Calculated properties

Ba2Mo2F11 in No. 145 / r2SCAN+U / μ0M 0.24 T
GdMnSi in No. 129 / r²SCAN / μ0M 1.55 T / spin polarisation at the Fermi level -11 %; vs expt.: saturation moment per atom = 1.667 μB (magnetisation)
Rh2RuO6 in No. 136 / r²SCAN / μ0M 0.005 T / spin polarisation at the Fermi level -45 %
LiSrTiF6 in No. 9 / r2SCAN+U / μ0M 0.094 T
Pb2PaBr8 in C2/m / r2SCAN+rVV10 / μ0M 0.030 T
CsRb2U2O7 in No. 63 / r2SCAN+U / μ0M 0.053 T
Mn6VO12 in R-3 / r2SCAN+U / μ0M 1.43 T / spin polarisation at the Fermi level 100 %
KPtTeO6 in No. 149 / r²SCAN / μ0M 0.082 T / spin polarisation at the Fermi level -99 %